When rock-salt strontia ((110) plane strained biaxially by -2.4%) is calculated with PBEsol, the V/N is 16.4 A^3/atom. Measurements on unstrained SrO (Fm-3m) find a volume of 14.99 Å³/atom (diffraction).